Simulation summary

Hf₂B₃ (space group Cmcm, #63), (010) slab | the study of adsorption in HSE06 (starting from r2SCAN's structures) | adsorption energy of H by HSE06: -1.086 eV | adsorption energy of CO by HSE06: -4.02 eV | adsorption energy of H less that of CO by HSE06: 2.93 eV
Ni₂Mn₃O₈ (space group Pmn2₁, #31) | r2SCAN+U+rVV10 | density: 5.31 g/cm³ | energy above competing phases: 43 meV/atom
YGaO₃ (space group R3̄, #148) | HSE | computed least direct gap: 6.06 eV | computed band gap with spin-orbit coupling: 5.74 eV
Mg₁₄CdAl (space group P6̄m2, #187) | r²SCAN | net magnetic moment: 0.0 μB/atom
A15 Nb₃Os | GGA-PBEsol | volume: 17 Å³/atom; vs expt.: volume = 16.79 Å³/atom (diffraction)
Cd₂Ta₂O₇ (space group C2/m, #12) | r²SCAN | net magnetic moment: 0.0 μB/atom
ternary skutterudite Rh₂Ge₃Se₃ | r2SCAN+rVV10 | shear modulus: 69 GPa | Young's modulus: 173 GPa
Fe₅Co (space group Cmmm, #65), F interstitial | r²SCAN | volume that one added F atom takes up: 14.9 Å³ | change of the cell's net moment with one F atom added: 1.66 μB
AuGe₂Si₂₁O₄₈ (space group C2, #5), (201̄) slab | r²SCAN (remark: may be polar) | surface energy: 1.5 J/m2
BiMoO4 (space group Cmcm), neutral O vacancy | r²SCAN | change of the net moment by a vacancy: 0.87 μB
Sr5Sn2P6 (space group Pbam) | HSE | computed least direct gap: 1.05 eV | computed band gap with spin-orbit coupling: 1.02 eV
La₂In₃Bi₃ (space group Pmmm, #47), (112) slab | r²SCAN | adsorption energy of whole H2O in r2SCAN: -0.78 eV
NaTl3Se4 (space group P2/c) | HSE | computed band gap: 0.0 eV
Y₂PdIn (space group Fm3̄m, #225), (111) slab | r²SCAN | surface energy: 1.0 J/m2
KNaO (space group P4/nmm) | HSE | computed band gap: 4.0 eV
Si15AsF64 (space group P-43m) | rev-vdW-DF2 | formation energy: -3.1 eV/atom